First-principles data

According to DFT-r2SCAN, MoWO6 [P4mm] has a formation energy of -2.2 eV/atom.
According to SevenNet-l3i5 (machine-learned potential), CuNi3Sn2Sb [Cm] has a formation energy of -0.2 eV/atom.
According to MS0, CdCsF6LiRb [F-43m] has a formation energy of -2.4 eV/atom.
At the vdW-DF2 level, Al4CuNiPt4Ru6 [I4/mmm] (remark: doubtful: it includes the strain energy of another functional's geometry) shows a formation energy of -0.1 eV/atom.
According to rev-vdW-DF2, a freestanding sheet of Mo3Nb2Se10 [Cm] (1-layer slab) (remark: doubtful: it includes the strain energy of another functional's geometry) has a formation energy of -0.7 eV/atom.
At the GAM level, NbNi2Sn [Fm-3m] (remark: doubtful: it includes the strain energy of another functional's geometry) shows a formation energy of -0.3 eV/atom.
According to DFT-r2SCAN, AlAsGa4P4 [I-4m2] has a formation energy of -0.5 eV/atom.
At the MS-PBEl level, C2TaTi [P-3m1] (remark: doubtful: it includes the strain energy of another functional's geometry) shows a formation energy of -0.8 eV/atom.
At the DFT-PBEsol level, Bi2Ge3O9 [P63/m] shows a formation energy of -1.6 eV/atom.
At the DFT-HSE06 level, Nb5Te4 [I4/m] shows a formation energy of -0.5 eV/atom.
According to PET-OMat-S (machine-learned potential), Ta3TiRu2Rh2Co4Al4 [Fmm2] has a formation energy of -0.6 eV/atom.
Experiment gives HgS (cinnabar, P3121) a formation enthalpy of -13.9 kcal/mol (298 K). At the rev-vdW-DF2 level, HgS [Pnma] shows a formation energy of -0.2 eV/atom.
According to DFT-PBEsol, Cs2In4KO4Rb [P1] has a formation energy of -1.1 eV/atom.
According to DFT-HSE06, β′-Mg9Si5 (remark: doubtful: it includes the strain energy of another functional's geometry) has a formation energy of -0.1 eV/atom.
According to DFT-r2SCAN, AsBi2Ru6SbTi4 [Cm] has a formation energy of -0.4 eV/atom.
Measurements on CaGeO3 (P-1) find a formation enthalpy of -1280 kJ/mol (298 K, thermochemical tables). According to DFT-PBEsol, CaGeO3 [I4/mcm] has a formation energy of -2.4 eV/atom.